| Compound | Space group | Case | Functional | Remark | Bulk elastic modulus [GPa] | expt. |
|---|---|---|---|---|---|---|
| Heusler ScPd2Al | Fm-3m | - | DFT (PBEsol) | - | 146 | - |
| B1 SrO | - | - | DFT (LDA) | - | 105 | bulk modulus = 88 GPa (rocksalt, adiabatic) |
| LaMg2 | Fd-3m | - | DFT (PBEsol) | - | 38 | - |
| NbWC | P4/nmm | - | SevenNet-0 (machine-learned potential) | - | 273 | - |
| Mg2TiSiO6 | R3 | - | PET-OMAD-S (machine-learned potential) | - | 181 | - |
| zinc blende ZnS | F-43m | - | DFT (PBEsol) | - | 79 | bulk modulus = 76.9 GPa (sphalerite) |
| zinc-blende ZnSe | F-43m | at 3 GPa | PET-OMAD-S (machine-learned potential) | - | 76 | ZnSe (F-43m) at ambient pressure: bulk modulus = 62.4 GPa |
| TiWAlC | P63mc | - | PET-OMat-S (machine-learned potential) | - | 173 | - |
| MgCu2 | P6/mmm | - | WC | - | 95 | MgCu2 (Fd-3m): bulk modulus = 89.4 GPa (Voigt average from measured stiffnesses) |
| AlB3N4 | P-43m | - | DFT (PBE) | - | 305 | - |
| VCd3 | I4/mmm | - | PET-OMat-S (machine-learned potential) | doubtful: it relaxed to a cell whose proportions differ from the given one's by over 8% | 60 | - |
| SrCa2NBi | P4/mmm | - | PET-OMAD-S (machine-learned potential) | - | 52 | - |